{"compound": "SiGe", "space_group": "Cm, no. 8", "system": "+0.75% shear strain between [001] and [010]", "method": "GFN1-xTB (tight binding)", "calculated direct gap E_g,dir [eV]": 0.476}
{"compound": "In2O3", "space_group": "C2/m", "experiment": "In2O3 (cubic, Ia-3): band gap 2.8 eV (direct)", "method": "HSE06@PBE", "calculated direct gap E_g,dir [eV]": 2.491}
{"compound": "Y₂GeSiO₇", "space_group": "Pm, no. 6", "system": "+2% biaxial strain in the (001) plane", "method": "HSE06@PBE", "calculated direct gap E_g,dir [eV]": 5.889}
{"compound": "Pb₂ZrTiO₆ (PZT 50/50)", "space_group": "P4/mmm, no. 123", "system": "at 9 GPa", "method": "DFT (PBE)", "calculated direct gap E_g,dir [eV]": 1.659}
{"compound": "tetragonal zirconium dioxide", "experiment": "ZrO2 (tetragonal, P42/nmc): smallest direct gap 5.87 eV (film, nanostructure, 5 nm layers in Al2O3 nanolaminate, Al2O3 absorption subtracted, optical transmission and reflection)", "method": "HSE06 hybrid DFT", "calculated direct gap E_g,dir [eV]": 5.863}
{"compound": "Ca3BN3", "space_group": "P4/mmm", "method": "HSE03", "calculated direct gap E_g,dir [eV]": 1.140}
{"compound": "dolomite-type BaB₂TiO₆", "space_group": "R3̄, no. 148", "system": "+3% uniaxial strain along [0001]", "method": "r²SCAN0", "calculated direct gap E_g,dir [eV]": 5.511}
{"compound": "LiGaO₂ (lithium gallium oxide)", "space_group": "P4/mmm, no. 123", "experiment": "LiGaO2 (Pna21): band gap 5.6 eV (powder, optical band gap)", "method": "LAK", "calculated direct gap E_g,dir [eV]": 2.018}
{"compound": "Zr2TiGeO8", "space_group": "Cm", "system": "at 5 GPa", "method": "B3LYP", "calculated direct gap E_g,dir [eV]": 5.495}
{"compound": "Al₂InN₃", "space_group": "Cc, no. 9", "system": "-1.5% biaxial strain in the (001) plane", "method": "TASK", "calculated direct gap E_g,dir [eV]": 3.306}
{"compound": "CaZn3O4", "space_group": "P3m1", "method": "GW (G0W0@PBE)", "calculated direct gap E_g,dir [eV]": 2.373}
{"compound": "SrTiO₃ (STO)", "space_group": "Pm, no. 6", "system": "on the lattice of BaTiO3", "experiment": "unstrained SrTiO3 (cubic perovskite, Pm-3m): smallest direct gap 3.77 eV (single crystal, 300 K, spectroscopic ellipsometry)", "method": "HSEsol", "calculated direct gap E_g,dir [eV]": 4.034}
{"compound": "La₂O₃ (lanthana)", "space_group": "P6/mmm, no. 191", "experiment": "La2O3 (C-form, Ia-3): optical gap 5.6 eV (film, onset of strong absorption, UV absorption edge)", "method": "GW (G0W0@PBE)", "calculated direct gap E_g,dir [eV]": 2.984}
{"compound": "Ge₄N₄OS", "space_group": "Cm, no. 8", "system": "-1% biaxial strain in the (001) plane", "method": "HSE06@PBE", "calculated direct gap E_g,dir [eV]": 4.309}
{"compound": "KLiBi2O6", "space_group": "R3", "system": "on the lattice of KLiNb2O6", "method": "HSE06@PBE", "calculated direct gap E_g,dir [eV]": 1.363}
{"compound": "PbTiO₃ (PTO)", "space_group": "Pm3̄m, no. 221", "system": "at 5 GPa", "method": "DFT (PBEsol)", "calculated direct gap E_g,dir [eV]": 1.533}
{"compound": "Sn₂Hg₃MgSe₈", "space_group": "C2, no. 5", "method": "HSE06@PBE", "calculated direct gap E_g,dir [eV]": 1.095}
{"compound": "Cd₄Zn₂SeTe₅", "space_group": "Pmm2, no. 25", "method": "GLLB-SC", "calculated direct gap E_g,dir [eV]": 1.407}
{"compound": "Be₃PbO₄", "space_group": "P6̄2c, no. 190", "method": "PBE0@PBE", "calculated direct gap E_g,dir [eV]": 5.275}
{"compound": "Al₂Ag₂SeS₃", "space_group": "C2, no. 5", "system": "+3% biaxial strain in the (001) plane, other dimensions held", "method": "HSE06@PBE", "calculated direct gap E_g,dir [eV]": 2.631}
{"compound": "ZrHfS₄", "system": "isolated sheet", "method": "LAK", "calculated direct gap E_g,dir [eV]": 1.706}
{"compound": "In₂SeS", "system": "isolated sheet", "method": "DFT-LDA", "calculated direct gap E_g,dir [eV]": 1.765}
{"compound": "Al2GeSiO7", "space_group": "Cm", "system": "-2.25% biaxial strain in the (001) plane", "method": "GLLB-SC", "calculated direct gap E_g,dir [eV]": 6.596}
{"compound": "GaB₃As₃Sb", "space_group": "Pmm2, no. 25", "method": "B3PW91", "calculated direct gap E_g,dir [eV]": 1.511}